Computed values

Task: estimate the DFT (PBEsol) result for Au2Ba2CS in P-6m2, #187.
Answer: volume 23.0 Å³/atom

Q: What does r2SCAN meta-GGA give for Zn2SiGeSb4 in Pc?
A: The volume is 28.0 Å³/atom.

Task: estimate the PBE+D3(BJ) result for Zn3HgS4 in P-4m2, #115.
Answer: calculated energy gap 1.34 eV

Task: estimate the PET-OMat-S (machine-learned potential) result for Nb2Pd3S8 in Pbam, #55 ((001) plane strained biaxially by -1.5%).
Answer: volume 21.0 Å³/atom

Q: What does AM05 give for CaFe2O4 in I41/amd?
A: The magnetic moment per atom is 0.00 μ_B/atom.

When SiO2 (P3221) is measured, the volume is 12.55 Å³/atom (diffraction).
Q: What does PET-OMat-S (machine-learned potential) give for SiO2 in R32, #155?
A: The volume is 16.4 Å³/atom.

Task: estimate the PET-OMAD-S (machine-learned potential) result for In4SbP3 in P-43m, #215.
Answer: volume 27.5 Å³/atom

Q: What does PET-OMAD-S (machine-learned potential) give for Rh2TiZn in Fm-3m, #225?
A: The volume is 13.6 Å³/atom.

In the lab, unstrained In2Ge2O7 (C2/m) shows a band gap of 4.43 eV.
Task: estimate the r2SCAN meta-GGA result for In2Ge2O7 in Fd-3m (-1% biaxial strain in the (110) plane).
Answer: calculated energy gap 2.16 eV

Task: estimate the PET-MAD-S 1.6 (machine-learned potential) result for SnGe3O8 in Cmmm, #65 (-1.5% strain applied along the [001] axis).
Answer: volume 9.9 Å³/atom

Task: estimate the DFT (PBE) result for ZnLa in Pm-3m, #221.
Answer: elastic stiffness c44 34.80 GPa, polycrystalline Poisson's ratio ν (Hill average) 0.268, longitudinal sound speed in the polycrystalline material 3.580 km s⁻¹, aggregate shear-wave velocity V_S 2.016 km s⁻¹ and Debye temperature from elastic constants 223.3 K

Q: What does HSE06 hybrid DFT give for RbTaO3 in Amm2?
A: The calculated energy gap is 3.74 eV.